- Al2GaFe5 in No. 139: r2SCAN mass per unit volume 6.70 g/cm3, decomposition energy ΔE_d (compound minus competing phases) 35 meV/atom, cohesive energy (E_coh) 4.33 eV atom⁻¹, DOS at E_F 0.40 per eV per atom
- mullite-type Fe4Bi2O9: r2SCAN+U K_0 89 GPa; vs measured: bulk modulus 74 GPa (X-ray diffraction in a diamond anvil cell)
- Pd7Te in No. 225: PBEsol mass per unit volume 11.85 g/cm3, decomposition energy ΔE_d (compound minus competing phases) 29 meV/atom, DOS at E_F 1.29 per eV per atom
- Ta2MnTe6 in No. 12: r2SCAN+rVV10 volume 26.7 A^3/atom